Within PW91, PtCo2Ni (space group P3m1) (uniaxial strain ∥ [1-100]: -2.4%, transverse dimensions constant) is found to have a theoretical band-gap energy of 0.00 eV.

Within PBE0@PBE, ordered CdS0.25Se0.75 (space group Pm) is found to have a theoretical band-gap energy of 2.26 eV.

Within PBE0@PBE, InGaO3 (space group Cm) is found to have a theoretical band-gap energy of 3.76 eV. In experiments on InGaO3 (β-Ga2O3 type, C2/m), the band gap is 3.3 eV (approximate).

Within HSE06@PBE, SiO2 (space group P6222) is found to have a theoretical band-gap energy of 7.38 eV. Experiment gives SiO2 (phase not stated) a band gap of 9.0 eV (300 K).

cubic perovskite strontium titanate (4.5 GPa) was studied in hybrid DFT (HSE06), where its theoretical band-gap energy equals 3.39 eV. Experimentally, SrTiO3 (cubic perovskite, Pm-3m) at ambient pressure has a band gap of 3.2 eV.

LuCo3Ag2 (space group P6/mmm) was studied in DFT (PBEsol), where its theoretical band-gap energy equals 0.00 eV.

A two-dimensional (2D) nanosheet of ordered Sn0.5Si0.25Ge0.25Se2 (+1.2% in-plane biaxial strain) was studied in hybrid DFT (HSE06), where its theoretical band-gap energy equals 0.76 eV.

AsGa2AlN4 (space group P-4m2) (6 GPa) was studied in DFT (PBEsol), where its theoretical band-gap energy equals 0.00 eV.

Within HSEsol, Zn3S2Te (space group P3m1) (biaxial ε∥ = +1%, (0001) plane) is found to have a theoretical band-gap energy of 1.30 eV.

Within hybrid DFT (HSE06), YNbO2S2 (space group P-4m2) is found to have a theoretical band-gap energy of 0.83 eV.

Cu2InAlO4 (space group R-3m) was studied in DFT (PBEsol), where its theoretical band-gap energy equals 0.71 eV.

Within HSE06@PBE, ZrSi5N8 (space group I-4) (uniaxial strain ∥ [100]: +0.8%) is found to have a theoretical band-gap energy of 4.45 eV.

Within PBE+D3(BJ), Bi2Sb4Se2Te7 (space group Cm) is found to have a theoretical band-gap energy of 0.16 eV.

Cd3Zn3S5Se (space group Cm) (+0.5% biaxial strain in the (001) plane) was studied in PBE0@PBE, where its theoretical band-gap energy equals 3.06 eV.

Within TPSS, Sr2ScBiO6 (space group P4/mmm) is found to have a theoretical band-gap energy of 0.00 eV.

ordered Nb0.25Ta0.75P (space group Pm) (uniaxial strain ∥ [100]: +2.4%) was studied in SCAN, where its theoretical band-gap energy equals 0.00 eV.

Within DFT (PBEsol), Bi2RuFeO6 (space group C2/m) is found to have a theoretical band-gap energy of 0.00 eV.

Al2PAs (space group Cm) (at 6 GPa) was studied in PBE0, where its theoretical band-gap energy equals 2.70 eV.

Within GW (G₀W₀@PBE), 4H-silicon carbide (biaxial ε∥ = +1.5%, (0001) plane) is found to have a theoretical band-gap energy of 3.00 eV. In the lab, unstrained SiC (4H, P63mc) shows a band gap of 3.26 eV (below 5 K).

RuCoNi2Si8 (space group Cmmm) was studied in RPBE, where its theoretical band-gap energy equals 0.00 eV.

Within hybrid DFT (HSE06), a two-dimensional (2D) nanosheet of carbon (C) (in-plane uniaxial ε = -1%, ⊥ shortest lattice translation) is found to have a theoretical band-gap energy of 0.00 eV.

Within r2SCAN0, Ge4InBi3Te10 (space group Pm) is found to have a theoretical band-gap energy of 1.48 eV.

Within HSEsol, SrBiSbO6 (space group P312) (15 GPa) is found to have a theoretical band-gap energy of 3.49 eV.

ordered In0.5Ga0.5Te (space group P-3m1) was studied in PBE+D3(BJ) (remark: doubtful: the gap is so narrow that the bands may be crossed or inverted), where its theoretical band-gap energy equals 0.05 eV.

ordered In0.5Ga0.5Se0.75Te0.25 (space group P3m1) (biaxial ε∥ = +1.5%, (0001) plane) was studied in DFT (r2SCAN), where its theoretical band-gap energy equals 0.18 eV.

Within LAK, B2 PtAl (space group Pm-3m) is found to have a theoretical band-gap energy of 0.00 eV. Measurements on PtAl (cubic chiral B20 (FeSi type), P213) find a band gap of 0 eV (metallic, no gap).

Within GW (G₀W₀@PBEsol), layered LiCoO2 (space group R-3m) is found to have a theoretical band-gap energy of 1.68 eV.

A two-dimensional (2D) nanosheet of ordered Mo0.5W0.5S2 (+3% in-plane biaxial strain) was studied in hybrid DFT (HSE06), where its theoretical band-gap energy equals 1.75 eV.

Within TPSS, HfMoN2 (space group P-6) is found to have a theoretical band-gap energy of 0.00 eV.

aluminum chloride (AlCl3) (space group C2/m) (uniaxial strain ∥ [010]: +1%, transverse dimensions constant) was studied in GW (G₀W₀@PBE), where its theoretical band-gap energy equals 7.87 eV.

InGaPAs (space group P3m1) was studied in r2SCAN+D3(BJ), where its theoretical band-gap energy equals 0.29 eV.

Within HSE06@PBE, LiSbTe2 (space group R-3m) (-3% (0001) biaxial strain, out-of-plane dimension fixed) is found to have a theoretical band-gap energy of 0.87 eV.